First-principles data

formula  space group  expt.  method  remark  ΔH$_{f}$ [eV atom⁻¹]
L12 YAl3  Pm-3m  YAl3 (P63/mmc): formation enthalpy = -186 kJ/mol (give or take 0.019, at 298 K, by high-temperature Calvet calorimetry)  GGA-PBEsol  -  -0.45
CsRbF2  R-3m  -  PET-MAD-S 1.6 (machine-learned potential)  -  -2.88
Cd$_{5}$SSe$_{2}$Te$_{2}$  R3m  -  PET-OMAD-S (machine-learned potential)  -  -0.48
In$_{2}$GaAlAs$_{4}$  Cm  -  r2SCAN+D3(BJ)  doubtful: it includes the strain energy of another functional's geometry  -0.44
Ru$_{2}$NiCu  R$\bar{3}$m  -  GGA-PBEsol  -  0.23
TaWMoN$_{3}$  P3m1  -  PET-OMAD-S (machine-learned potential)  -  -0.73
YCoO$_{3}$ (yttrium cobaltite)  R$\bar{3}$c  -  GGA-PBEsol  -  -2.34
NiCo$_{2}$Al$_{2}$  P3m1  -  LAK  doubtful: it includes the strain energy of another functional's geometry  -0.07
MoReTe4  P-6m2  -  PBE+D3(BJ)  -  -0.03
SnHg3Hf4O12  Im-3  -  MACE-MPA-0 (machine-learned potential)  -  -2.43
SrTiO$_{3}$ (strontium titanate)  P4mm  SrTiO3 (perovskite, Pm-3m): formation enthalpy = -1653 kJ/mol (galvanic cell measurements)  GGA-PBEsol  -  -3.26
BaHfGe2O7  Imma  -  SevenNet-l3i5+D3(BJ) (machine-learned potential)  -  -2.35
FeSiAs  F$\bar{4}$3m  -  LDA  -  -0.24
SnSeTe  P3m1  -  PBE+D3(BJ)  -  -0.22
ScTaO$_{4}$ (scandium tantalate)  C2/c  -  r²SCAN  -  -3.46
CsTlTiF$_{6}$  P3m1  -  PET-MAD-S 1.6 (machine-learned potential)  -  -3.30